Calculated properties

Within MACE-MPA-0 (machine-learned potential), the C_N defect (site 6 of 8) in monoclinic GeSi5N8 [Pm] (1 out of 24) is found to have a ΔE_sub of 2.7 eV.
The (001) surface of fcc La [Fm-3m] (5.1 Å film) was studied in DFT-LDA, where its density of states N(E) averaged over approximately EF ± 0.2 eV equals 2.337 states/eV per atom.
Within GGA-PBE, Au2PTe3I2 [Pm] is found to have a density of states N(E) averaged over approximately EF ± 0.4 eV of 0.339 states/eV per atom.
Within PBE+D3(BJ), the neutral v_Te defect in hexagonal CdTe (cell size N_atoms = 36) is found to have a computed max. energy gap near EF of 1.131 eV and a computed gap between the highest occupied and lowest unoccupied levels of 1.131 eV. As measured, CdTe (P63mc) has a band gap of 1.47 eV (film, UV-Vis absorption).
hexagonal Pt6Si2Ge [P-6] was studied in GGA-PBEsol, where its density of states N(E) averaged over approximately EF ± 0.4 eV equals 0.207 states/eV per atom.
trigonal LaYScTl9 [P3m1] was studied in GGA-PBEsol, where its density of states N(E) averaged over approximately EF ± 0.4 eV equals 0.537 states/eV per atom and its mixing energy relative to La2ScTl9 and Y2ScTl9 in the P-3m1 structure equals 0.031 meV/atom.
Within GGA-PBE, the (100) surface of Sr2Pt2Cd [Immm] (6.8 Å film) is found to have an electron work function of 3.1 eV.
The (010) face of orthorhombic Ta2WMo2 [Fmmm] (6.9-Å-thick slab) was studied in r2SCAN meta-GGA, where its density of states N(E) averaged over approximately EF ± 0.2 eV equals 0.921 states/eV per atom.
The (11-20) face of trigonal Rb2SnF6 [P-3m1] (9.3-Å-thick slab) was studied in GGA-PBE, where its surface energy equals 0.3 J m⁻².
Within GGA-PBEsol, the neutral v_Al defect in rhombohedral Sc3AlN4 [R-3m] (32-atom cell, chemical potentials of the pure elements) is found to have a formation energy E_f of 8.2 eV.
The (110) face of chalcopyrite ZnSnAs2 (10.3-Å-thick slab) was studied in SCAN, where its computed Eg (direct) equals 0.565 eV. Measurements on bulk ZnSnAs2 (chalcopyrite, I-42d) find a band gap of 0.73 eV (300 K).
The Sn_Sb defect (site 2 of 2) in beta-Sb2Te3 (1 out of 12) was studied in r2SCAN+D3(BJ) (remark: doubtful: it includes the strain energy of another functional's geometry), where its ΔE_sub equals -0.3 eV.
hexagonal Ti6BGa2 [P-62m] was studied in GGA-PBE, where its density of states N(E) averaged over approximately EF ± 0.4 eV equals 1.075 states/eV per atom.
Within GGA-PBE, trigonal ScGaN2 [P3m1] is found to have a computed Eg (direct) of 2.345 eV.
Within r2SCAN meta-GGA, the (11-20) surface of AlBNP [P3m1] (11.1 Å film) is found to have an ionization energy of 5.1 eV.
Within PET-OMat-S (machine-learned potential), tetragonal PdZnAl4 [I422] is found to have a bulk modulus B0 of 95 GPa.
Within WC, the (001) surface of Hf3C2N [I4/mmm] (13.7 Å film) is found to have a computed bandgap energy of 0.0 eV.
Within r2SCAN meta-GGA, Au substituting for Cu in Ag2CuSn [Pmm2] (12.5% Au) is found to have a density of states N(E) averaged over approximately EF ± 0.4 eV of 0.255 states/eV per atom.
Within DFT-LDA, the (001) face of monoclinic GeSi2 [C2/m] (22.5-Å-thick slab passivated with hydrogen) is found to have a conduction band minimum below the vacuum level of 3.6 eV.
Ga substituting for Ti in rutile TiO2 [P42/mnm] (1 in 8) was studied in GGA-PBEsol, where its ΔE_sub equals 5.5 eV.
Within optB88-vdW, the (100) face of tetragonal BaLaGaO4 [I4mm] (4.0-Å-thick slab) is found to have a conduction band minimum below the vacuum level of 1.6 eV.
rhombohedral B2NP [R3m] was studied in GGA-PBE, where its vt (polycrystal) equals 7.651 km/s and its Debye temperature from elastic wave velocities equals 1211 K.
Within GGA-PBEsol, zinc-blende ZnS [F-43m] is found to have a volume per atom of 19 Å3/atom. Experiment gives ZnS (F-43m) a volume of 19.09 Å³/atom (diffraction).
η-AuSn4 [Ccce] was studied in GGA-PBEsol, where its density of states N(E) averaged over approximately EF ± 0.2 eV equals 0.440 states/eV per atom.
Within DFT-LDA, CaCu5-type YNi5 is found to have a density of states N(E) averaged over approximately EF ± 0.4 eV of 1.050 states/eV per atom, a spin polarisation of the electronic states near the Fermi level of -28.07 % and a largest local magnetic moment (spin contribution) of 0.329 Bohr magnetons.
Within PET-OMat-S+D3(BJ) (machine-learned potential), rhombohedral BiSbTeSe2 [R3m] is found to have a C44 of 22.56 GPa, a largest normal-mode wavenumber at the simulation cell's Brillouin-zone center of 179.1 cm⁻¹, a mixing energy relative to BiSbTe3 and BiSbSe3 in the R3m structure of -18.11 meV/atom and an isotropic Poisson ratio (VRH) of 0.281.
The (001) face of tetragonal BaNiS2 [P4/nmm] (8.8-Å-thick slab) was studied in GGA-PBEsol, where its density of states N(E) averaged over approximately EF ± 0.2 eV equals 0.463 states/eV per atom.
The neutral v_Co defect (site 2 of 2) in monoclinic LiCo3O6 [C2/m] (30-atom cell, chemical potentials of the pure elements) was studied in WC (remark: doubtful: it includes the strain energy of another functional's geometry), where its formation energy E_f equals 3.8 eV.
rhombohedral Sb2Se2Te [R-3m] was studied in PBE+D3(BJ), where its volume per atom equals 28 Å3/atom. Experimentally, Sb2Se2Te (R3m) has a volume of 28.79 Å³/atom (diffraction).
Within AM05, the neutral Sn_Te defect in rhombohedral SnTe [R-3m] (biaxially strained by +0.75% in the (0001) plane, supercell of 32 atoms, tellurium-rich) is found to have a formation energy E_f of 1.9 eV.
W2MoGe2Si4 [Cm] was studied in vdW-DF-cx, where its density of states N(E) averaged over approximately EF ± 0.4 eV equals 0.168 states/eV per atom.
monoclinic Sc2AlN3 [C2/m] was studied in GGA-PBE, where its volumetric mass density equals 4.178 g cm⁻³, its mean nearest-neighbour distance equals 2.151 Å, its a equals 5.378 Å, its unit-cell edge length b equals 9.310 Å, its c-axis length equals 5.357 Å and its conventional unit-cell parameter β equals 109.6 deg.